With DFT-PBEsol, we obtain for GaAl5P5N (space group P3m1) a mean atomic volume of 19 Å³/atom.

With vdW-DF2, we obtain for B6PBi3Sb2 (space group P3m1) (uniaxial strain ε = +0.8% along [1-100]) a mean atomic volume of 20 Å³/atom.

Calculations on Hf2Mn (space group C2/m) with PET-OMat-S (machine-learned potential) yield a mean atomic volume of 18 Å³/atom.

With DFT (LDA), we obtain for PtCu3Al3 (space group R3m) a mean atomic volume of 13 Å³/atom.

With DFT-r2SCAN, we obtain for Ta5W3 (space group P4/mmm) (uniaxial strain ε = -1.6% along [001]) a mean atomic volume of 17 Å³/atom.

Calculations on K3SbO4 (space group P-43n) with DFT-HSE06 yield a mean atomic volume of 21 Å³/atom.

With DFT-r2SCAN, we obtain for SrCaSnPbTe4 (space group P2/m) (uniaxial strain ε = +2% along [010]) a mean atomic volume of 35 Å³/atom.

With DFT-PBEsol, we obtain for Hf6CuTe2 (space group P-62m) a mean atomic volume of 20 Å³/atom.

With PET-OMat-S (machine-learned potential), we obtain for CsIn4I5 (space group R-3m) a mean atomic volume of 47 Å³/atom.

With vdW-DF3-opt2, we obtain for PtRh4 (space group I4/m) a mean atomic volume of 14 Å³/atom.

With MACE-MPA-0 (machine-learned potential), we obtain for TlNiAlF6 (space group P312) (+1.2% isotropic strain within the (0001) plane) a mean atomic volume of 16 Å³/atom.

Calculations on Sc2STe2 (space group R-3m) (-1.6% biaxial strain in the (0001) plane) with rev-vdW-DF2 yield a mean atomic volume of 25 Å³/atom.

With DFT-PBEsol, we obtain for Cd4Te2SSe (space group Cm) a mean atomic volume of 30 Å³/atom.

Calculations on Sn2Se (space group P63/mmc) with PET-MAD-S 1.6 (machine-learned potential) yield a mean atomic volume of 27 Å³/atom.

Calculations on LiMgIr4Sn4 (space group Pmm2) (+0.75% biaxial strain in the (001) plane) with DFT-PBEsol yield a mean atomic volume of 18 Å³/atom.

With MACE-MPA-0 (machine-learned potential), we obtain for CoCu2AuIn2 (space group P-4m2) a mean atomic volume of 17 Å³/atom.

Calculations on Ta2WGe2 (space group P4/mbm) with optB88-vdW yield a mean atomic volume of 17 Å³/atom.

Calculations on Ba5Mn5O13 (space group P4/m) with DFT-PBEsol yield a mean atomic volume of 13 Å³/atom.

When unstrained BaBiO3 (C2/m) is measured, the volume is 16.35 Å³/atom (diffraction). With DFT-PBEsol, we obtain for monoclinic BaBiO3 (space group C2/m) (+3% biaxial strain in the (001) plane) a mean atomic volume of 17 Å³/atom.

As measured, unstrained CO2 (Pa-3) has a volume of 14.82 Å³/atom (150 K, diffraction). With PET-OMat-S+D3(BJ) (machine-learned potential), we obtain for CO2-I (uniaxial strain ε = +1.5% along [110]) a mean atomic volume of 15 Å³/atom.

Calculations on C10H10Fe (space group P21/c) (at 2 GPa) with r2SCAN+D3(BJ) yield a mean atomic volume of 8 Å³/atom.

With GFN1-xTB (tight binding), we obtain for B20 CoSi (uniaxial strain ε = +1% along [111]) a mean atomic volume of 12 Å³/atom.

As measured, In2O3 (R-3c) has a volume of 12.61 Å³/atom (diffraction). With DFT-PBEsol, we obtain for corundum-type In2O3 (space group R-3c) a mean atomic volume of 13 Å³/atom.

With r2SCAN+D3(BJ)-ATM, we obtain for Mg2Zn3Te2O3 (space group P1) a mean atomic volume of 17 Å³/atom.

Calculations on BaSrTi2O6 (space group P4mm) (-0.8% isotropic strain within the (001) plane) with rigid-ion Morse (force field) (remark: doubtful) yield a mean atomic volume of 12 Å³/atom.

Experiment gives Sr2FeTaO6 (P21/c) a volume of 12.57 Å³/atom (diffraction). With PET-OMat-S (machine-learned potential), we obtain for Sr2FeTaO6 (space group P4/mmm) a mean atomic volume of 13 Å³/atom.

Calculations on Ag2CuRu2 (space group I4/mmm) with SevenNet-0 (machine-learned potential) yield a mean atomic volume of 15 Å³/atom.

Calculations on CaMg3La2Ni4 (space group C222) with MACE-MPA-0 (machine-learned potential) yield a mean atomic volume of 21 Å³/atom.

Calculations on Ti2W10Al3Cu (space group Fmm2) with EAM (force field) yield a mean atomic volume of 17 Å³/atom.

Calculations on Sc4Ag2AuAl (space group R-3m) with DFT (LDA) yield a mean atomic volume of 18 Å³/atom.

With rev-vdW-DF2, we obtain for W2MoS2Se2Te2 (space group P3m1) (-3% isotropic strain within the (0001) plane) a mean atomic volume of 21 Å³/atom.

Experiment gives Mg2LaNi (Cmcm) a volume of 22.75 Å³/atom (diffraction). With DFT-r2SCAN, we obtain for Mg2LaNi (space group Cmcm) a mean atomic volume of 22 Å³/atom.